Computed values

PBE predicts that HfMnO6Sr2 (P4/mmm) (remark: not the ground state) has a largest spin moment on one atom of 2.736 μB.

r2SCAN gives NTiW (Cm) (-2.25% biaxial strain in the (001) plane) a volume of 11.8 Å³/atom.

Stillinger-Weber (force field) predicts that HgSSeZn (R3m) (remark: without LO-TO splitting) has a highest zone-center phonon of 408 cm-1.

PET-MAD-S 1.6 (machine-learned potential) predicts that Ge2N4Sn (R3m) has a formation energy of 0.03 eV/atom.

SevenNet-0 (machine-learned potential) predicts that rutile O2Sn has a shear modulus (Hill average) of 77.36 GPa, a Young's modulus (Hill average) of 201.2 GPa, an elastic constant C11 of 206.8 GPa, an elastic constant C12 of 136.6 GPa, an elastic constant C13 of 128.7 GPa and an elastic constant C33 of 339.7 GPa. In the lab, O2Sn (P42/mnm) shows a shear modulus of 101.8 GPa (single crystal, average of measured elastic constants), a Young's modulus of 263 GPa (298 K), a C11 of 261.7 GPa (cassiterite (rutile structure), 298 K), a C12 of 177.2 GPa (single crystal), a C13 of 155.5 GPa (single crystal) and a C33 of 449 GPa (single crystal, ultrasonic pulse superposition).

LAK gives zincblende AlSb a calculated band gap of 1.70 eV. When AlSb (F-43m) is measured, the band gap is 1.6 eV (sphalerite, 298 K).

PBEsol predicts that L12 NbZn3 (Pm-3m) has a volume of 14.6 Å³/atom. Experiment gives NbZn3 (Pm-3m) a volume of 15.22 Å³/atom (diffraction).

SevenNet-0 (machine-learned potential) predicts that KLaO6Ru2 (P4/mmm) has a formation energy of -1.72 eV/atom.

PBE gives Mo3NbSe8 (Pmm2) (remark: doubtful: it includes the strain energy of another functional's geometry) a formation energy of -0.71 eV/atom.

PBE predicts that ZrTi3O8 (P2/m) has a volume of 11.3 Å³/atom.

r2SCAN gives Ba3SnI8 (P3m1) a hole mass (harmonic mean over directions) of 1.931 m_e.

PBEsol predicts that TlAlO2 (Fd-3m) (on the lattice of KAlO2) has a calculated smallest direct gap of 2.342 eV.